Computed values

Na2PdSn(311) slab [F-43m] by DFT (r2SCAN) (remark: perhaps lowered by a distortion) => γ_surf 0.39 J m-2
HfZrO [P31m], (2-1-11) surface by DFT (r2SCAN) => γ_surf 1.92 J m-2
Mn2Fe3Rh3 [P-4m2] by DFT (r2SCAN) => shear modulus 56 GPa, Young's modulus E 151 GPa
TaW2Re [Fm-3m] by hybrid DFT (HSE06) => theoretical band-gap energy 0.00 eV
rock-salt TaC [Fm-3m], wavelength: 633, thickness: 10 by DFT (r2SCAN) => smallest principal plasma frequency ħω_p 8.45 eV, ratio of the second-largest to the largest principal plasma energy 1, R at 633 nm 68 %, negative of the ratio of the real to the imaginary part of the permittivity at 633 nm 1.04, lightness in CIE L*a*b* colour space 82, CIELAB a* -2
Li4Nd3Ge4(010) slab [Immm] by DFT (r2SCAN) => γ_surf 1.07 J m-2
HoYO2(O2) [Cm] by DFT (r2SCAN) (remark: 4f levels left out) => theoretical min. direct gap 4.60 eV
HfTeS [C2/m] by Boltzmann transport with scattering in proportion to the density of states (r²SCAN's bands fitted to HSE06's, with spin-orbit coupling) => thermopower at room temperature for electron doping of 10²⁰ cm⁻³ in the DOS scattering model -167 μV/K, thermopower at p = 10²⁰ cm⁻³ and T = 300 K with a scattering rate proportional to the density of states 57 μV/K
B2O3 [Pbcn], temperature: 300, bands: hse06, carriers: electrons, doping: 19 by derived from HSE06 and from r²SCAN's bands fitted to HSE06's (with spin-orbit coupling) => theoretical band gap in the presence of spin-orbit coupling 10.58 eV [experiment: B2O3 (amorphous): optical gap = 7.2 eV]
delafossite AgGaO2 [R-3m], carriers: electrons by PBEsol, with HSE06's band energies => relative contribution of acoustic phonons to the resistivity for conduction electrons, to the nearest 5 per cent 5 %, electron density-of-states effective mass (HSE06) 0.38 m_e
hexagonal VB2 by r²SCAN, at 300 K with vibrations => r2SCAN volume at room temperature including vibrational effects 7.85 Å³/atom [experiment: volume = 7.82 Å³/atom (diffraction)]
La2NiTiO6 [P2_1/m] by r²SCAN+U => formation energy -3.23 eV per atom
MgI [P6_3/mmc] by r²SCAN+rVV10 => formation energy -0.70 eV per atom
Be2ClF7 [Ama2] by BSE on r²SCAN => Cl K-edge linear dichroism 2.09 Mb, E_CBM − E_peak for the first Cl K-edge XANES peak (BSE) 7.1 eV
CsSbTe4 [P2_1/c] by r²SCAN+rVV10 => volume per atom 42.3 Å³/atom
Er2Mo2O7 [P21] by r²SCAN+U => formation energy -2.93 eV per atom
NaSrCaAu2 [P4_2/mnm], elements: Ca and Sr by DFT (r2SCAN) => minimum Ca/Sr site-exchange energy -0.03 eV
Pt3In2S2 [R-3m] by r²SCAN, from the Fermi surface => directionally averaged Drude plasma energy 1.74 eV
alpha-Co2Si(013) slab by DFT (r2SCAN) => γ_surf 2.08 J m-2
Na2CS3(11-1) slab [C2/c] by DFT (r2SCAN) (remark: perhaps lowered by a distortion) => γ_surf 0.16 J m-2
Ca2Ru2O7 [Ima2] by DFT (r2SCAN) => lowest optical phonon frequency ω_opt(Γ) 74 cm⁻¹
Ge3Ir2S3 [R-3] by r²SCAN+rVV10 => volume per atom 18.0 Å³/atom
LiNbO3-type ZnTiO3 [R3c] by TASK => TASK-calculated energy separation between the lowest direct gap and the fundamental gap 0.06 eV
SiP [R3m] by HSE06 with spin-orbit coupling where it matters, over all directions => conduction-band effective mass 0.32 m_e